{"compound": "SrVO₃", "space_group": "Pm-3m", "system": "in the unit cell of SrMoO₃", "method": "HSE06", "calculated VBM–CBM gap [eV]": 0.00}
{"compound": "Al₂Si₂O₇", "space_group": "C2/c", "method": "HSE06@PBE", "calculated VBM–CBM gap [eV]": 7.09}
{"compound": "Na2PtH6", "space_group": "Fm-3m", "system": "+3% biaxial strain in the (001) plane, other dimensions held", "method": "GW (G0W0@PBE)", "calculated VBM–CBM gap [eV]": 5.85}
{"compound": "BAs", "space_group": "P6₃/mmc", "method": "rSCAN", "calculated VBM–CBM gap [eV]": 0.00, "observed": "BAs (cubic (zinc blende), F-43m): band gap = 1.82 eV (single crystal, 300 K, UV-visible absorption)"}
{"compound": "Cd₂Zn₂TeSe₃", "space_group": "Fmm2", "method": "r2SCAN0", "calculated VBM–CBM gap [eV]": 2.49}
{"compound": "Ti₂SiGeN₄O₂", "space_group": "P1", "system": "under biaxial strain of +1% in the (001) plane, other dimensions fixed", "method": "PBEsol", "calculated VBM–CBM gap [eV]": 2.43}
{"compound": "CdSnO₃", "space_group": "C2/m", "method": "PBEsol", "calculated VBM–CBM gap [eV]": 0.48, "observed": "CdSnO3 (perovskite): band gap = 3.0 eV"}
{"compound": "Ga4AlAs5", "space_group": "Cm", "system": "+2% uniaxial strain along [010], other dimensions held", "method": "PBE0@PBE", "calculated VBM–CBM gap [eV]": 1.43, "observed": "Al0.2Ga0.8As (alloy, F-43m): band gap = 1.7 eV (film, host layers of quantum well solar cell)"}
{"compound": "BaCaTi₂O₆", "space_group": "P4/mmm", "system": "ε_biax = -0.75% in the (001) plane", "method": "PBEsol", "calculated VBM–CBM gap [eV]": 1.78}
{"compound": "CaBaO4", "space_group": "P21/c", "method": "HSE06@PBE", "calculated VBM–CBM gap [eV]": 5.03}
{"compound": "antipolar orthorhombic HfO₂", "system": "in the unit cell of TiO₂", "method": "HSE06", "calculated VBM–CBM gap [eV]": 5.35, "observed": "HfO2 (phase not stated): band gap = 5.6 eV (approximate, gate dielectric)"}
{"compound": "SrAl₂HfO₆", "space_group": "R32", "method": "HSE06@PBE", "calculated VBM–CBM gap [eV]": 5.49}
{"compound": "FePdB", "space_group": "Ima2", "method": "PBEsol", "calculated VBM–CBM gap [eV]": 0.00}
{"compound": "thortveitite-type Cd₂As₂O₇", "method": "HSE06@PBE", "calculated VBM–CBM gap [eV]": 3.40}
{"compound": "BaPbZr₂O₆", "space_group": "Pmm2", "system": "[010] axis strained uniaxially by -0.5%", "method": "HSE06@PBE", "calculated VBM–CBM gap [eV]": 4.96}
{"compound": "Mn₃AlC", "space_group": "Pm-3m", "system": "[110] axis strained uniaxially by -2.4%", "method": "revPBE", "calculated VBM–CBM gap [eV]": 0.00}
{"compound": "α-GeTe", "system": "ε_biax = -0.75% in the (0001) plane", "method": "HSE06@PBE", "calculated VBM–CBM gap [eV]": 0.56, "observed": "unstrained GeTe (distorted rock salt, R3m): band gap = 0.6 eV"}
{"compound": "La₂CoO₄", "space_group": "Cmce", "system": "optimized starting from the Cmc2_1 phase", "method": "TPSS", "calculated VBM–CBM gap [eV]": 0.00}
{"compound": "In₂Ga₂P₃As", "space_group": "R3m", "method": "HSE06", "calculated VBM–CBM gap [eV]": 0.96}
{"compound": "Sn₃Si₅", "space_group": "P-43m", "system": "[111] axis strained uniaxially by +2.4%", "method": "B3LYP", "calculated VBM–CBM gap [eV]": 1.50}
{"compound": "Al₂GaNAs₂", "space_group": "P3m1", "method": "PBE+D3(BJ)", "calculated VBM–CBM gap [eV]": 0.00}
{"compound": "Zr₆TiN₇", "space_group": "R-3m", "system": "under biaxial strain of +1.5% in the (0001) plane, other dimensions fixed", "method": "LDA", "calculated VBM–CBM gap [eV]": 0.00}
{"compound": "γ-GaSe", "space_group": "R3m", "system": "ε_biax = -2% in the (0001) plane", "method": "HSE06@PBE", "calculated VBM–CBM gap [eV]": 2.05, "observed": "unstrained GaSe (R3m): band gap = 2.1 eV (Photoluminescence)"}
{"compound": "SnSSe", "space_group": "P3m1", "system": "on the lattice of GeSSe", "method": "HSE06", "calculated VBM–CBM gap [eV]": 0.77, "observed": "SnSSe (alloy, P-3m1): band gap = 1.59 eV (nanostructure, diffuse reflectance)"}